Computed values

Task: estimate the r²SCAN+D3(BJ) result for ScSbSeTe2 [P21/m] (-1.5% biaxial strain in the (001) plane).
Answer: hole effective mass (harmonic mean over directions) 0.515 mₑ, strain energy per atom 3.506 meV/atom and average in-plane normal stress (+ tensile, − compressive) -1.233 GPa

Q: What does r²SCAN+rVV10 give for CuCdPb2O4 [P4mm]?
A: The E_f is -1.04 eV/atom.

Q: What does PET-OMAD-S (machine-learned potential) give for ilmenite-type LiNbO3 [R-3] (-2.25% biaxial strain in the (0001) plane, other dimensions held)?
A: The strain energy per atom is 11.25 meV/atom and the average in-plane normal stress (+ tensile, − compressive) is -7.578 GPa.

Task: estimate the r2SCAN result for monoclinic ZrHfO4 [P2_1/c, No. 14] (remark: doubtful: it includes the strain energy of another functional's geometry).
Answer: E − E(C2/m) -18.76 meV/atom

Q: What does PBEsol give for orthorhombic Hf2MgO5 [Cmcm, No. 63] (+0.75% uniaxial strain along [001])?
A: The cell length a is 3.930 Å, the unit-cell parameter b is 10.24 Å, the lattice constant c is 10.44 Å, the mass density is 7.296 g/cc, the ⟨d_NN⟩ is 2.009 Å and the minimum distance from Mg to its nearest neighbors is 2.001 Å.

Task: estimate the PBEsol result for trigonal NbTaCN [P3m1, No. 156] (-1.2% biaxial strain in the (10-10) plane).
Answer: lowest zone-centre optic mode frequency (negative when imaginary) 93.38 cm-1

Q: What does PBE give for tetragonal AgKTe [P4/nmm, No. 129] (remark: without LO-TO splitting)?
A: The top zone-centre optical mode is 124 cm-1.

Task: estimate the MACE-MPA-0+D3(BJ) (machine-learned potential) result for monoclinic AlGaIn2O6 [Cm, No. 8].
Answer: compression modulus 105 GPa

Task: estimate the PBEsol result for trigonal AlCo [P3m1, No. 156].
Answer: unscreened plasma frequency along c 4.954 eV, direction-averaged resistivity scaling figure of merit (ρ_0λ) 8.947 10⁻¹⁶ Ω m², (ρλ)_ab 8.393 10⁻¹⁶ Ω m² and c-axis resistivity scaling figure of merit (ρ_0λ) 10.31 10⁻¹⁶ Ω m²

Q: What does SCAN give for cubic PbGaTa6 [Pm-3, No. 200] (remark: doubtful: it includes the strain energy of another functional's geometry)?
A: The E_f is 0.05 eV/atom.

Q: What does PBE give for InGa2P3 [Cmc21]?
A: The cell length a is 3.977 Å, the unit-cell parameter b is 20.76 Å, the lattice constant c is 6.564 Å, the mass density is 4.255 g/cc, the ⟨d_NN⟩ is 2.412 Å and the minimum distance from Ga to its nearest neighbors is 2.376 Å.

Task: estimate the LDA result for an ultrathin sheet of VSSe (+1% biaxial strain in its plane).
Answer: DOS near E_F (about ±0.2 eV) 0.769 states/eV per atom and largest single-site spin moment (m_max) 0.000 Bohr magnetons

Q: What does LDA give for rutile SnO2 (-2% uniaxial strain along [001])?
A: The lowest zone-centre optic mode frequency (negative when imaginary) is 31.97 cm-1.

Task: estimate the HSE06@PBE result for cubic Al4AsP3 [P-43m, No. 215].
Answer: calculated smallest direct gap 1.995 eV

Task: estimate the PBE result for ZnCr2O4 [I41/amd].
Answer: calculated smallest direct gap 1.414 eV

Q: What does PBE give for LaScSb2O6 [R3m] (remark: without LO-TO splitting)?
A: The top zone-centre optical mode is 695 cm-1.

Task: estimate the PBEsol result for orthorhombic GaLiSSe [I2_12_12_1, No. 24].
Answer: E_f -0.96 eV/atom

Task: estimate the GW (G0W0 from LDA) result for 1T-HfS2 (-2% uniaxial strain along [1-100]).
Answer: calculated E_g 1.76 eV
As measured, HfS2 (P-3m1) has a band gap of 2.06 eV (an indirect gap, at 20 K, by optical transmittance and thermoreflectance, on a single crystal).

Task: estimate the PBE result for hexagonal Co3FeTiSc [P6_3/mmc, No. 194].
Answer: E_f -0.31 eV/atom

Q: What does MACE-MPA-0 (machine-learned potential) give for tetragonal NbTaS5 [I4mm, No. 107]?
A: The cell volume per atom is 35.1 A^3/atom.

Q: What does MACE-MPA-0 (machine-learned potential) give for trigonal ZnCuO2 [P3m1, No. 156]?
A: The G_VRH is 25.03 GPa, the modulus of elasticity (Hill average) is 70.49 GPa, the stiffness matrix element C11 is 170.9 GPa, the stiffness matrix element C12 is 123.9 GPa, the stiffness matrix element C13 is 97.74 GPa and the stiffness matrix element C33 is 172.4 GPa.

Task: estimate the SevenNet-l3i5 (machine-learned potential) result for orthorhombic NiPtFeMn [Pmmm, No. 47].
Answer: compression modulus 157 GPa

Q: What does PBE+D3(BJ) give for LiBiBr4 [C2/m] (remark: without LO-TO splitting)?
A: The top zone-centre optical mode is 246 cm-1.

Q: What does LDA give for monoclinic HfSnSiO6 [P2, No. 3] (-1.5% uniaxial strain along [010])?
A: The strain energy per atom is 0.527 meV/atom and the σ_uniaxial (tensile > 0) is -0.525 GPa.